First-principles data

tetragonal BaLaGaO4 in I4mm, #107, -1.5% uniaxial strain along [001]
functional: MACE-MPA-0+D3(BJ) (machine-learned potential)
strain-induced change in total energy: 1.575 meV/atom
σ_uniaxial (tensile > 0): -2.411 GPa

Na2HgO2 in I4/mmm, +0.8% biaxial strain in the (001) plane
functional: DFT (PBE)
remark: without LO-TO splitting
maximum zone-center phonon frequency (no LO-TO splitting): 598 cm^-1

tetragonal Ba3SnTi2O9 in P4/mmm, #123
functional: HSE06 hybrid DFT
theoretical Eg (direct): 3.321 eV

hexagonal Zr2Mn12GaSn11 in P-6m2, #187
functional: DFT (PBE)
maximum local spin moment: 2.360 μB

rock salt RbH in Fm-3m, #225, -3% biaxial strain in the (001) plane, other dimensions held
functional: DFT (PBEsol)
theoretical energy band gap: 2.6 eV
experiment: unstrained RbH (Fm-3m): band gap = 4.91 eV (powder, optical transmission)

tetragonal BaSnHf2O6 in P4/mmm, #123
functional: revPBE
remark: doubtful: it includes the strain energy of another functional's geometry
E_form: -2.8 eV per atom

monoclinic W4Mo3 in C2/m, #12, +1.5% uniaxial strain along [001]
functional: DFT (PBE)
electronic density of states near the Fermi level (within about 0.2 eV): 0.530 states/eV per atom

monoclinic Fe3Co2Pd5 in C2/m, #12, +0.8% biaxial strain in the (100) plane
functional: EAM (force field)
average volume per atom: 13 Å^3/atom

TiF3 in Pm-3m
functional: DFT (PBEsol)
theoretical density: 2.938 g/cm3
average distance from each atom to its closest neighbor: 1.950 Å
lattice parameter a: 3.899 Å
mean Ti-site bond distance (CN = 6): 1.950 Å
experiment: TiF3 (R-3c): density = 2.98 g/cm³

rhombohedral Zn2HfSnO6 in R3, #146
functional: WC
theoretical Eg (direct): 2.580 eV

TaVSe5 in I4mm, at 2 GPa
functional: r2SCAN meta-GGA
electronic density of states near the Fermi level (within about 0.2 eV): 0.604 states/eV per atom

PdPtNi in P3m1
functional: DFT (PBEsol)
magnetic moment: 0.5 μB/atom

WTiCAl in R3m
functional: r2SCAN meta-GGA
remark: doubtful: it includes the strain energy of another functional's geometry
E_form: -0.4 eV per atom

Mo6Cr7 in R-3m
functional: DFT (PBE)
average volume per atom: 14 Å^3/atom

CrB-type CaSi in Cmcm, #63
functional: DFT (PBEsol)
average volume per atom: 23 Å^3/atom
experiment: volume = 24.22 Å³/atom (diffraction)

CsPbBrCl2 perovskite in P4/mmm, #123, +2.25% uniaxial strain along [001], other dimensions held
functional: r2SCAN meta-GGA
electron effective mass m*: 0.24 m₀

monoclinic MnCoNi2B4 in Pm, #6
functional: DFT (PBE)
electronic density of states near the Fermi level (within about 0.2 eV): 0.425 states/eV per atom
spin polarization P close to the Fermi level: -16.89 %
maximum local spin moment: 0.886 μB

monoclinic Au7Cu in C2/m, #12
functional: EAM (force field)
average volume per atom: 16 Å^3/atom

tetragonal Ge2Si in I-4m2, #119, -1% biaxial strain in the (110) plane
functional: DFT (PBEsol)
remark: without LO-TO splitting
maximum zone-center phonon frequency (no LO-TO splitting): 405 cm^-1

trigonal ScGaN2 in P3m1, #156
functional: DFT (PBEsol)
theoretical energy band gap: 2.2 eV

Cs2AgInCl6 double perovskite, -2% uniaxial strain along [111]
functional: DFT (PBEsol)
remark: doubtful
static dielectric constant ε0: 10

tetragonal Mo5B2Si in I4/mcm, #140, -1.2% biaxial strain in the (001) plane
functional: DFT (PBEsol)
electronic density of states near the Fermi level (within about 0.4 eV): 0.602 states/eV per atom
strain-induced change in total energy: 5.413 meV/atom
average in-plane normal stress (+ tensile, − compressive): -5.973 GPa

tetragonal InGaN2 in P-4m2, #115, +0.5% biaxial strain in the (001) plane
functional: r2SCAN+D4
remark: without LO-TO splitting
maximum zone-center phonon frequency (no LO-TO splitting): 631 cm^-1

cubic NiPt2 in Fm-3m, #225
functional: DFT (PBEsol)
lowest ω_opt(Γ) (< 0 if imaginary): 126.6 cm^-1